Y2NiIr4Ge3 (P-4m2) was studied in DFT (r2SCAN), where its average Bader volume of Y equals 14.8 Å3, its average Bader volume of Ni equals 12.6 Å3, its average Bader volume of Ir equals 22.0 Å3 and its average Bader volume of Ge equals 14.2 Å3.
Sr2CaSnH2 (Cmcm) was studied in r2SCAN+rVV10, where its hole effective mass along the a axis equals 0.63 m₀, its hole eff. mass (b direction) equals 1.9 m₀ and its mh* (∥ c) equals 2.7 m₀.
Within r2SCAN+rVV10, 119Sn Mössbauer spectroscopy of KSnVCl6 (P312) is found to have a Sn IS vs. CaSnO3 or SnO2 of 4.22 mm/s, a Mössbauer quadrupole splitting of tin of -0.31 mm/s, a principal component of the electric field gradient at the tin site of 3.68 ×10²¹ V/m² and a Sn quadrupolar asymmetry parameter ηQ of 0.00.
C13H21NO2S2 (P21) was studied in r2SCAN+rVV10, where its E_f equals -0.18 eV/atom.
platinum(V) fluoride (PtF5) (C2/c) was studied in r2SCAN+rVV10, where its convex hull distance ΔE_hull equals 15 meV per atom, its crystal binding energy relative to isolated atoms equals 3.08 eV/atom, its calculated density equals 6.44 g/cm^3 and its formation energy with SOC equals -1.354 eV/atom.
Within r2SCAN shifted to the HSE06 gap, CuAuSe4 (P21/m) is found to have a long-wavelength limit of the optical refractive index n∞ of 3.83, an electronic dielectric constant of 14.7, a refractive index n (λ = 589 nm) of 4.39, a long-wavelength birefringence of 0.563, an optical anisotropy Δn (589 nm) of 1.581 and a threshold energy for direct absorption of 1 per micrometer of 1.24 eV.
Within r2SCAN+rVV10, bcc elemental antimony is found to have a mean net atomic charge of Sb from Bader analysis of 0.00 e.
Ce2WMoN6 (P21/c) was studied in DFT (r2SCAN), where its abs. cross section per particle volume (small sphere in water, 400–700 nm) equals 14 μm²/μm³ and its abs. cross section per particle volume (small sphere in water, 700–1350 nm) equals 7.8 μm²/μm³.
RbAg2(CO3)2 (P-1) was studied in DFT (r2SCAN), where its PDOS(EF) of silver 4d orbitals per eV per atom of Ag equals 0.42, its PDOS(EF) of carbon 2p orbitals per eV per atom of C equals 0.003 and its PDOS(EF) of oxygen 2p orbitals per eV per atom of O equals 0.24.
Within DFT (r2SCAN), Hf4CoRh3 (I4/mmm) is found to have a magnitude of the Co spin magnetic moment with spin-orbit coupling of 1.62 μB.
NiV2S4 (Fd-3m) was studied in DFT (r2SCAN), where its E_f equals -0.99 eV/atom.
LiCu(SO4)(OH) (P2_1/m) was studied in r2SCAN shifted to the HSE06 gap, where its threshold energy for direct absorption of 1 per micrometer equals 4.51 eV, its computed blueshift of the absorption onset from the bandgap equals 0.40 eV, its threshold energy for direct absorption of 10 per micrometer equals 5.21 eV, its optical absorption coefficient for vertical transitions at a wavelength of 589 nm equals 0.00 per μm and its η_max of an ideal 0.5 μm thick solar cell (direct transitions only) equals 0.0 %.
chlorosodalite (Na4Al3Si3O12Cl) was studied in DFT (r2SCAN), where its 3p orbital population per Al atom (occupied states) equals 0.7, its band center ε_3p − E_VBM of occupied Al states equals -3.11 eV, its 3p orbital population per Si atom (occupied states) equals 0.9, its band center ε_3p − E_VBM of occupied Si states equals -3.61 eV, its 2p orbital population per O atom (occupied states) equals 5.2 and its band center ε_2p − E_VBM of occupied O states equals -2.02 eV.
Ni2SbTe3 (C2/m) was studied in DFT (r2SCAN), where its mean net atomic charge of Ni from Bader analysis equals -0.03 e, its mean net atomic charge of Sb from Bader analysis equals 0.26 e and its mean net atomic charge of Te from Bader analysis equals -0.06 e.
Within DFT (r2SCAN), Ti6Sn2S (P-62m) is found to have a reflectance at a wavelength of 450 nm of 51 %, a reflectance at a wavelength of 550 nm of 49 %, a reflectance at a wavelength of 633 nm of 58 % and a reflectance at a wavelength of 650 nm of 59 %.
Zr3Sn2S8 (C2/m) was studied in r2SCAN + spin-orbit coupling, where its r2SCAN band gap with spin-orbit coupling equals 0.66 eV.
Within r2SCAN+U, Ra3CoO5 (I4/mcm) is found to have a magnitude of the Co spin magnetic moment with spin-orbit coupling of 2.95 μB.
Within DFT (r2SCAN), Ga5As2PS3 (Pmm2) is found to have a dNN(Ga–S) of 2.21 Å, a dNN(Ga–P) of 2.36 Å and a dNN(Ga–As) of 2.41 Å.
Tb5As2O10Cl (C2/m) was studied in DFT (r2SCAN), where its mh* (16° from a) equals 3.1 m₀, its effective mass of holes at 16° to the ab-plane normal equals 6.3 m₀ and its hole eff. mass (b direction) equals 11 m₀.
Within DFT (r2SCAN), MgRuGe4 (I4/mcm) is found to have an abs(CQ) for Ru of 6.89 MHz, a highest pure quadrupole resonance frequency of ruthenium of 2.07 MHz, a principal component of the electric field gradient at the germanium site of 6.39 ×10²¹ V/m², a Ge quadrupolar asymmetry parameter ηQ of 0.98, an abs(CQ) for Ge of 30.3 MHz and a highest pure quadrupole resonance frequency of germanium of 4.63 MHz.
Within r2SCAN+rVV10, triarsenic acid (H5As3O10) (P-1) is found to have an elastic constant C44 of 24.7 GPa, an elastic constant C55 of 30.0 GPa, an elastic constant C66 of 22.0 GPa, an elastic constant C14 of 13.1 GPa, an elastic constant C15 of -6.0 GPa and an elastic constant C16 of 0.4 GPa.
SrScAg2 (P4/mmm) was studied in DFT (r2SCAN) (remark: metallic, and in good metals electrons carry most of the heat), where its electronic thermal conductivity κe at 300 K estimated using the Wiedemann-Franz law equals 31 W/(m K), its K/μ equals 2.47, its longitudinal elastic wave velocity (vl) equals 3.63 km/s, its shear-wave speed cs equals 1.86 km/s, its average acoustic velocity equals 2.09 km/s, its T_Debye equals 215 K and its minimum lattice contribution to the thermal conductivity equals 0.49 W/(m K).
C5H6N3Br (P-1) was studied in r2SCAN+rVV10, where its volume per atom equals 10.7 Å³ per atom. In the lab, it shows a volume of 11.47 Å³/atom (293 K, diffraction).
KNaReCl6 (P-31c) was studied in r2SCAN+rVV10, where its magnitude of the Re spin magnetic moment with spin-orbit coupling equals 1.79 μB.